Computed values

According to r2SCAN, of the electrons alone, at long wavelengths, Cs2Te3 (space group Cmc21, #36) has a refr. index of 2.538 and a n_max − n_min of 0.989.
At the r2SCAN meta-GGA level, Ru3OsSi4 (space group R3) shows a magnetic moment per atom of 0.0 μB/atom.
According to DFT (PBEsol), Sc2TcZn (space group Fm-3m) has a theoretical density of 6.21 g/cc and a Fermi-level density of states of 0.79 per eV per atom.
At the r2SCAN meta-GGA level, TcTiSb (space group I4/mmm, #139) shows a magnetic moment per atom of 0.0 μB/atom.
According to rev-vdW-DF2, Li3H2 (space group P63/mmc) has a theoretical density of 0.75 g/cc, an energy above the convex hull of competing phases of 60 meV/atom and a Fermi-level density of states of 0.15 per eV per atom.
At the r2SCAN+rVV10 level, Au2BrCl (space group Pmma) shows a theoretical density of 8.06 g/cc, an energy above the convex hull of competing phases of 20 meV/atom and a cohesive energy per atom of 2.80 eV per atom.
According to r2SCAN meta-GGA, Ba6Na23B30 (space group P4/mmm, #123) has a magnetic moment per atom of 0.0 μB/atom.
At the phonons alone in r2SCAN, at 300 K level, NiCaAsH2 (space group P-6m2, #187) shows an electron MFP at room temperature from r²SCAN of 9.5 nm.
At the r2SCAN, from the optical spectrum level, ThBiTe (space group P4/nmm, #129) shows a free-carrier plasma energy of 4.36 eV.
At the DFT (PBE) level, Sn4NiSr (space group Cmcm, #63) shows a magnetic moment per atom of 0.0 μB/atom.
According to r2SCAN with independent particles and HSE06's gap, Sb12B2O21 (space group P1, #1) has an ε∞ (IPA) of 4.18, a constringence of 19.0, a difference in optical absorption threshold between polarizations of 0.43 eV, a maximum theoretical power conversion efficiency (PCE) of a solar absorber layer 500 nm thick of 1.0 % and an α(589 nm) of 0.00 per μm.
According to HSE06 hybrid DFT, SmMgCuAs2 (space group P3m1) (remark: 4f levels left out) has a calculated Eg (direct) of 1.54 eV.
At the r2SCAN, at 0 K, by one route level, CsGeF3 (space group R3m) shows a spontaneous polarization of 35.0 μC/cm².
At the HSE06 hybrid DFT level, Bi2LuO4Cl (space group P4/mmm, #123) shows a calculated Eg (direct) of 2.72 eV.
At the HSE06+D3 level, Li2(NH2)Br (space group Cmm2) shows an E_form of -0.9 eV per atom.
According to r2SCAN+rVV10, ThZnN2 (space group Cmc21, #36) has an E_form of -1.1 eV per atom.
According to r2SCAN meta-GGA, Cu2Sr3O6 (space group I4/mmm, #139) has a theoretical density of 5.50 g/cc, an energy above the convex hull of competing phases of 62 meV/atom, a cohesive energy per atom of 4.73 eV per atom and a Fermi-level density of states of 0.17 per eV per atom.
At the HSE06 hybrid DFT level, bismuth orthotantalate (space group C2/c, #15) shows a calculated Eg (direct) of 4.16 eV, a calculated energy gap including spin-orbit interaction of 3.80 eV, a theoretical density of 9.03 g/cc and an energy above the convex hull of competing phases of 8 meV/atom. As measured, BiTaO4 (phase not stated) has a band gap of 2.7 eV and a density of 9.149 g/cm³ (from XRD lattice parameters). As measured, BiTaO4 (P-1) has a band gap of 3.06 eV (powder, UV-vis diffuse reflectance).
According to r2SCAN meta-GGA, MgBiO2Cl (space group Cmcm, #63) has a magnetic moment per atom of 0.0 μB/atom.
According to at 0 K, r2SCAN, Sn2K2O3 (space group I213, #199) has a maximum clamped Pockels coefficient r^S of 0.55 pm/V, a clamped Pockels figure of merit n³r maximised over direction of 5.4 pm/V and a highest ratio of constant-strain n³r to relative permittivity along the field of 0.61 pm/V.
According to r2SCAN+rVV10, Zn5Li4Si3 (space group Pmm2, #25) has a cell volume per atom of 15 Å³/atom.
At the r2SCAN meta-GGA level, SnIrLi2 (space group F-43m, #216) shows a magnetic moment per atom of 0.0 μB/atom.
At the r2SCAN meta-GGA level, silver metaniobate (space group C2/m, #12) shows a theoretical density of 5.53 g/cc, an energy above the convex hull of competing phases of 20 meV/atom and a cohesive energy per atom of 5.64 eV per atom. Experimentally, AgNbO3 (perovskite type) has a density of 6.782 g/cm³ (X-ray cell volume).
According to r2SCAN+rVV10, Hg3OCl (space group P-1, #2) has a cell volume per atom of 24 Å³/atom. Experimentally, Hg3OCl (C2/c) has a volume of 22.50 Å³/atom (diffraction).
According to r2SCAN meta-GGA, Cd2MgY (space group Fm-3m, #225) has an E_form of -0.4 eV per atom.
According to r2SCAN meta-GGA, Rh5MnMg2B2 (space group P4/mbm, #127) has a calculated Eg of 0.0 eV.
According to r2SCAN meta-GGA, Sn3SeS2 (space group P21/c, #14) has a calculated Eg of 1.1 eV.
According to r2SCAN+rVV10, GaY3Br3 (space group Pm-3m, #221) has a calculated Eg of 0.0 eV.
According to r2SCAN+rVV10, tetragonal PbTiO3 (space group P4mm) has a theoretical density of 7.96 g/cc, an energy above the convex hull of competing phases of -40 meV/atom and a cohesive energy per atom of 5.91 eV per atom. When it is measured, the density is 7.9 g/cm³ (single crystal).
At the r2SCAN meta-GGA level, BeScSi (space group P63/mmc, #194) shows an electrical resistivity due to phonon scattering at room temperature along the least resistive direction of 13.08 μΩ cm, an electrical resistivity anisotropy ratio (max/min) of 1.36, an electrical resistivity due to phonon scattering at 77 K, calculated with Ziman's formula and the r2SCAN functional of 0.92 μΩ cm, a r2SCAN relative temperature coefficient of the electron-phonon resistivity, d(ln ρ)/dT, at room temperature of 0.432 % per K, an electron transport lifetime τtr at room temperature (Drude model, r2SCAN) of 15.1 fs and a plasma energy ħω_p (r2SCAN) of 4.75 eV.
According to r2SCAN meta-GGA, AlHfRh2 (space group Fm-3m, #225) has an avg. imaginary dielectric constant from band-to-band transitions (800–2500 nm) of 13.2, a ⟨σ_abs⟩/V over the 700–1350 nm band for a small sphere in H₂O of 6.5 μm² per μm³ and a ⟨σ_abs⟩/V over the 400–700 nm band for a small sphere in H₂O of 12.6 μm² per μm³.
According to r2SCAN+rVV10, Cr2NiS4 (space group C2/m, #12) has an E_form of -0.9 eV per atom.